Calculated properties

compound & symmetry & case & functional & remark & result & measured \\
\hline
GdRu$_{4}$Ga$_{8}$ & I4/mmm & - & PET-OMat-S (machine-learned potential) & - & lowest q = 0 optical phonon frequency ν$_{opt}$ (minus sign if imaginary) -43.31 cm⁻¹ & - \\
W$_{2}$S$_{3}$Te & Imm2 & +0.8% biaxial strain in the (010) plane & PBE+D3(BJ) & - & longest S bond length in the first coordination shell 2.431 Å; perpendicular strain ε$_{⊥}$ along the (010) normal -0.295 % & - \\
K$_{3}$Ta$_{2}$NbS$_{9}$ & P4/mmm & - & r2SCAN+D3(BJ)-ATM & - & mean atomic volume 23 Å³ per atom & - \\
BaPbGe2O6 & P4/mmm & - & MACE-MPA-0 (machine-learned potential) & - & lowest q = 0 optical phonon frequency ν$_{opt}$ (minus sign if imaginary) 38.76 cm⁻¹ & - \\
In$_{4}$V$_{2}$O$_{7}$ & P$\bar{3}$m1 & - & PBE & - & stiffness matrix element C13 14.75 GPa; stiffness matrix element C33 51.38 GPa; stiffness matrix element C44 6.72 GPa; polycrystalline Poisson's ratio ν (Hill average) 0.370; polycrystalline longitudinal sound velocity 3.051 km s⁻¹; isotropic aggregate V$_{S}$ 1.387 km s⁻¹ & - \\
SnPtS$_{2}$Se$_{2}$ & Imm2 & - & PBE & - & mean atomic volume 25 Å³ per atom & - \\
MnFe6Pt & P4/mmm & - & r²SCAN & - & DOS near E$_{F}$ (about ±0.2 eV) 0.626 states/eV per atom; spin polarization near E$_{F}$ -61.58 %; maximum atom-resolved spin moment 3.551 μ_B & - \\
GaS & - & sheet, -0.5% uniaxial strain in its plane, at right angles to a shortest lattice vector & RPBE & - & lowest q = 0 optical phonon frequency ν$_{opt}$ (minus sign if imaginary) 62.77 cm⁻¹ & - \\
ZrTaCN & P3m1 & -0.5% biaxial strain in the (0001) plane & PBE & - & mean atomic volume 12 Å³ per atom & - \\
GeSe & - & sheet, -1.5% biaxial strain in its plane & RPBE & - & ionization energy 3.8 eV & - \\
WSbI & P$\bar{6}$m2 & - & MACE-MPA-0 (machine-learned potential) & doubtful: it includes the strain energy of another functional's geometry & E$_{form}$ 0.5 eV per atom & - \\
Nb$_{3}$V$_{3}$As$_{2}$ & R32 & +1.6% uniaxial strain along [11-20] & PBE & - & mean strain normal to the load axis -0.471 % & - \\
trigonal Se & P3121 & +2% uniaxial strain along [11-20] & r2SCAN+D3(BJ) & - & c lattice constant 5.009 Å; calculated density 4.816 g/cm³; mean NN distance 2.381 Å; shortest Se–neighbor distance in the first coordination shell 2.381 Å; longest Se bond length in the first coordination shell 2.383 Å; mean strain normal to the load axis -0.577 % & unstrained Se (gray (metallic), hexagonal, P3121): density = 4.81 g/cm³ (293 K); unstrained Se (trigonal chain structure, P3121): a = 4.368, c = 4.958 Å (x-ray diffraction) \\
AuInS$_{2}$ & P3m1 & - & LDA & doubtful: it includes the strain energy of another functional's geometry & E$_{form}$ -0.3 eV per atom & - \\
CaDy2Cr2O7 & I4/mmm & - & PBE+U & - & a-axis lattice constant 3.861 Å; c lattice constant 19.49 Å & - \\
H4FeO2Cl2 & C2/m & - & PET-OMat-S (machine-learned potential) & doubtful: it relaxed to a cell whose proportions differ from the given one's by over 8% & mean atomic volume 14 Å³ per atom & volume = 12.57 Å³/atom (diffraction) \\
CdZnTe$_{2}$ & P$\bar{4}$m2 & -1% uniaxial strain along [100] & MACE-MPA-0 (machine-learned potential) & without LO-TO splitting & highest Γ-point phonon frequency 155 cm⁻¹ & - \\
Ruddlesden-Popper strontium orthostannate & I4/mmm & +2.4% biaxial strain in the (100) plane, other dimensions held & PBEsol & - & mean NN distance 2.178 Å; shortest Sr–neighbor distance in the first coordination shell 2.459 Å; longest Sr bond length in the first coordination shell 2.459 Å & - \\
Zn2GeSe3 & P3m1 & - & HSE06@PBE & - & calculated direct gap E$_{g}$,dir 1.949 eV & - \\
Au$_{2}$InGaO$_{4}$ & C2/m & -1% uniaxial strain along [001] & PBEsol & - & DOS near E$_{F}$ (about ±0.2 eV) 0.141 states/eV per atom; strain energy E$_{s}$ 0.692 meV atom⁻¹; applied uniaxial stress (σ > 0 for tension) -1.567 GPa & - \\
YLuO$_{3}$ & P6$_{3}$/mmc & -2.4% uniaxial strain along [0001] & PBE0@PBE & - & calculated energy gap 5.8 eV & - \\
Al$_{3}$GaO$_{6}$ & Cm & -4.5% biaxial strain in the (010) plane, other dimensions held & r²SCAN & - & calculated energy gap 5.6 eV & Al3GaO6 (alloy, R-3c): band gap = 7.88 eV (film, XPS energy-loss onset) \\
KBiHf$_{2}$O$_{6}$ & Amm2 & +1.5% biaxial strain in the (001) plane & PET-OMAD-S (machine-learned potential) & - & strain energy E$_{s}$ 5.591 meV atom⁻¹; mean in-plane stress σ$_{∥}$ (positive = tensile) 4.219 GPa & - \\
MgCdHF3 & Cmcm & +0.5% biaxial strain in the (001) plane & HSE06+D3(BJ) & - & calculated direct gap E$_{g}$,dir 6.343 eV & - \\